{"compound": "TaNbAu", "space_group": "P4/nmm", "method": "PBEsol+DMFT", "maximum dynamically screened moment of a d shell in the paramagnetic state [μ_B]": 0.046, "maximum instantaneous local moment of a d shell [μ_B]": 1.719, "quasiparticle mass enhancement": 1.034}
{"compound": "RhCu3Al6", "space_group": "P3m1", "system": "(11-20) facet, 4.1-Å-thick slab", "method": "HSE", "calculated VBM–CBM gap [eV]": 0.00}
{"compound": "ZnTe", "space_group": "Pmmn", "measured": "ZnTe (F-43m): band gap 2.26 eV (bulk)", "method": "HSEsol", "calculated VBM–CBM gap [eV]": 1.98}
{"compound": "GaAl2N3", "space_group": "I-4m2", "system": "(100) facet, 6.3-Å-thick slab", "method": "TM", "electron affinity χ [eV]": 3.49}
{"compound": "PdMoP2", "space_group": "P63/mmc", "system": "P(i) (q = 0), 32 atoms/cell", "method": "r²SCAN", "density of states within about 0.4 eV of the Fermi energy [states/eV per atom]": 0.321}
{"compound": "FrCdP", "space_group": "P4/nmm", "system": "(100) facet, 11.2-Å-thick slab", "method": "r²SCAN", "calculated VBM–CBM gap [eV]": 0.54}
{"compound": "Au5AgGa", "space_group": "P4/mmm", "system": "Ga(Ag) (q = 0), vs. pure elements, 28 atoms/cell", "method": "PET-OMat-S (machine-learned potential)", "energy of formation [eV]": -0.04}
{"compound": "Y2Hf2N3", "space_group": "C2/m", "system": "(001) facet, 10.9-Å-thick slab", "method": "HSE", "vacuum work function [eV]": 3.71}
{"compound": "Pt7SnSb2", "space_group": "I4/mmm", "system": "(100) facet, 5.9-Å-thick slab", "method": "rev-vdW-DF2", "density of states within about 0.2 eV of the Fermi energy [states/eV per atom]": 0.771}
{"compound": "rutile MoO2", "measured": "volume 11.02 Å³/atom (diffraction)", "method": "PET-OMat-S (machine-learned potential)", "volume per atom [A^3/atom]": 12.0}
{"compound": "Ba4AsSe2", "space_group": "Cmcm", "method": "r²SCAN", "density of states within about 0.4 eV of the Fermi energy [states/eV per atom]": 0.558}
{"compound": "Pd2AuZn3", "space_group": "P4/mmm", "system": "Zn(Pd) (q = 0), 24 atoms/cell", "method": "r²SCAN", "average outward relaxation of the first-neighbor shell around the defect [Å]": 0.014, "displacement d_max of the most displaced host atom [Å]": 0.150}